First-principles data

Formula & Space group & Case & Theory & Volume per atom [Å³/atom] & experiment \\
\hline
trigonal Sn3TeS2Se3 & P3m1, trigonal & - & r2SCAN+D3(BJ) & 26.1 & - \\
tetragonal Hf-Cu-Al compound HfCuAl5 & P4/mmm, tetragonal & - & MS2 & 16.4 & - \\
orthorhombic IrCoGeSi & Pmn21, orthorhombic & - & GGA-PBEsol & 13.4 & - \\
tetragonal Ti-Au compound Ti3Au & P4/mmm, tetragonal & biaxial ε_∥ = -1%, (001) plane & HSE & 16.9 & unstrained Ti3Au (Pm-3m): volume = 17.83 Å³/atom (diffraction) \\
hexagonal Hf2OSe & P63/mmc, hexagonal & - & GGA-PBEsol & 14.9 & - \\
rhombohedral ordered Ge0.875Si0.125 & R3m, rhombohedral & - & r2SCANh+SOC & 22.3 & - \\
α-Co & P63/mmc, hexagonal & - & LDA & 10.1 & volume = 11.08 Å³/atom (diffraction) \\
La4Co2Zn2BC & I4/mmm & - & MACE-MPA-0 (machine-learned potential) & 21.3 & - \\
CsLi2Bi & Pmmn & - & PET-MAD-S 1.6 (machine-learned potential) & 33.9 & - \\
orthorhombic Ta-Au compound TaAu & Pmmn, orthorhombic & - & rMS-RPBEl & 17.3 & - \\
LiSr2PO & P4/mmm & - & SG4 & 20.0 & - \\
tetragonal La-Sc-Ga compound LaSc2Ga3 & P4/mmm, tetragonal & biaxial ε_∥ = -1.6%, (001) plane & rev-vdW-DF2 & 20.6 & - \\
trigonal Pt-Pd-Au compound Pt2PdAu3 & P-3m1, trigonal & - & HSE12 & 16.2 & - \\
tetragonal Hf-Zr-Mo-Ni compound HfZrMoNi & P4mm, tetragonal & - & MS-B86bl & 17.1 & - \\
cubic YGaF6 (yttrium gallium fluoride) & Fm-3m, cubic & biaxial ε_∥ = +2%, (001) plane & r²SCAN & 17.3 & - \\
T′-La2CuO4 & I4/mmm & - & r2SCAN+SOC & 14.4 & La2CuO4 (Cmce): volume = 13.58 Å³/atom (diffraction) \\
orthorhombic ReNbB2 (rhenium niobium boride) & Amm2, orthorhombic & - & r²SCAN & 10.6 & - \\
ScZn2 & Cmmm & - & r²SCAN & 17.1 & - \\
trigonal LaZrCo2Si2 (lanthanum zirconium cobalt silicide) & P-3m1, trigonal & - & MACE-MPA-0 (machine-learned potential) & 18.0 & - \\
PbZn3Se3Te & Pmm2 & - & HISS & 27.7 & - \\
orthorhombic Ba2TiSnO6 (barium titanium tin oxide) & Amm2, orthorhombic & - & r²SCAN & 13.6 & - \\
CrB-type NbB & - & biaxial ε_∥ = -0.8%, (001) plane & SevenNet-0 (machine-learned potential) & 11.5 & unstrained NbB (Cmcm): volume = 11.39 Å³/atom (diffraction) \\
In4P2AsSb & P-4m2 & - & r²SCAN & 28.6 & - \\
chalcopyrite-type CuPN2 & - & under uniaxial strain of +1.5% in the [110] direction & SG4 & 9.5 & - \\
orthorhombic Sr2Ru4Ge2AsP & Amm2, orthorhombic & biaxial ε_∥ = -1%, (100) plane & HSEsol+SOC & 17.8 & - \\
CaIr2SiGe & I4mm & +1% biaxial strain in the (100) plane & PET-OMat-S (machine-learned potential) & 17.9 & - \\
rhombohedral WC2 (tungsten carbide) & R-3m, rhombohedral & - & GGA-PBEsol & 9.0 & - \\
RhPt2Zn & Cmmm & -4.5% biaxial strain in the (001) plane & PET-OMat-S (machine-learned potential) & 14.2 & - \\
MgAl2Se3S & Cm & - & r2SCAN+D3(BJ)-ATM & 24.0 & - \\
La3In2 & Immm & -3.6% biaxial strain in the (010) plane & r²SCAN & 30.8 & - \\
orthorhombic Nb-Pd compound Nb2Pd & Fmmm, orthorhombic & - & r²SCAN & 16.8 & - \\
trigonal HfSn2O6 (hafnium tin oxide) & P-31m, trigonal & - & vdW-DF3-opt1 & 12.2 & - \\